Crystal  Space group  Case  experimental value  Theory  Remark  Result
ZnAu$_{2}$SiS$_{4}$  Pmn2$_{1}$  -3.6% biaxial (001) strain at constant perpendicular cell length  -  r2SCAN0  -  calculated band-gap energy 3.30 eV
Al$_{3}$RhZr$_{3}$Ge$_{2}$  P-62m  -  -  mBEEF  -  DOS near E$_{F}$ (about ±0.2 eV) 0.658 states/eV per atom
CuPt  P4/mmm  -  -  HSE06  -  mean atomic volume 13.6 A^3/atom
stannite-type SnCdCu$_{2}$Se$_{4}$  -  +1.5% [001] uniaxial strain  -  r2SCAN  -  avg. transverse strain ε$_{T}$ -0.579 %
Al$_{3}$IrCo$_{2}$  P4/mmm  -  -  TPSS  -  net spin moment 0.08 μB per atom
delafossite CuAlO2  R-3m  -  volume 10.04 Å³/atom (diffraction)  PET-OMat-S (machine-learned potential)  -  mean atomic volume 10.2 A^3/atom
MgGeP$_{2}$  I-42d  -  -  MACE-MPA-0 (machine-learned potential)  -  ΔH$_{f}$ -0.32 eV/atom
CsIBr$_{2}$  P6$_{3}$/mmc  -  -  SevenNet-l3i5 (machine-learned potential)  without LO-TO splitting  highest optical phonon frequency at Γ 176 cm-1
Zn2SeTe  R3m  +3% biaxial strain in the (0001) plane, other dimensions held  unstrained ZnSe0.5Te0.5 (alloy, F-43m): band gap 2.3 eV  r2SCAN0  -  calculated band-gap energy 2.37 eV
ZnCd$_{5}$Se$_{6}$  P3m1  -  -  Stillinger-Weber (force field)  -  mean atomic volume 26.8 A^3/atom
AlInO$_{3}$  R3c  using the BiAlO$_{3}$ cell parameters  -  HSE06  -  calculated band-gap energy 3.53 eV
AlAgNi  Cmcm  using the NiCuAl cell parameters  -  PBEsol  -  lowest optical phonon frequency at Γ (imaginary shown as negative) 59.30 cm-1
Sc4SbS4  I4/m  -  -  r2SCAN  -  resistivity ρ at 300 K 46.4 μΩ·cm
SbGa$_{3}$N$_{3}$As  P3m1  -  -  HSE06  -  mean atomic volume 16.8 A^3/atom
Bi$_{4}$Se$_{4}$IBr$_{2}$Cl  Cm  -  -  LDA  -  electron band mass 0.25 mₑ
AlKRbF$_{5}$  Pmmm  -  -  r2SCAN  -  longest center-to-vertex distance in the Al coordination polyhedron 1.860 Å
NbS  P-6m2  +1% (10-10) biaxial strain  unstrained NbS (P-6m2): volume 15.55 Å³/atom (diffraction)  rev-vdW-DF2  -  mean atomic volume 15.9 A^3/atom
ZrHf$_{2}$N  Cmmm  +2.4% [010] uniaxial strain  -  PBEsol  -  mean atomic volume 17.4 A^3/atom
HgAsP  R3m  -  -  PBEsol  -  lowest optical phonon frequency at Γ (imaginary shown as negative) 19.42 cm-1
Pt$_{3}$Co  I4/mmm  -  -  PET-OMat-S (machine-learned potential)  -  lowest optical phonon frequency at Γ (imaginary shown as negative) 95.92 cm-1
Ag$_{2}$RuW  I-4m2  -  -  r2SCAN  -  lowest optical phonon frequency at Γ (imaginary shown as negative) 92.57 cm-1
Ca$_{3}$SeO$_{6}$  R-3  -  -  PBEsol  -  elastic Debye temperature θ$_{D}$ 546.1 K
ordered TlI$_{0.5}$Cl$_{0.5}$  Amm2  -  -  optB88-vdW  -  electron band mass 0.50 mₑ
AlCo$_{3}$  Fm-3m  -  -  PBEsol  -  unit-cell parameter a 5.599 Å; mass density 7.711 g/cm^3; average distance from each atom to its closest neighbor 2.424 Å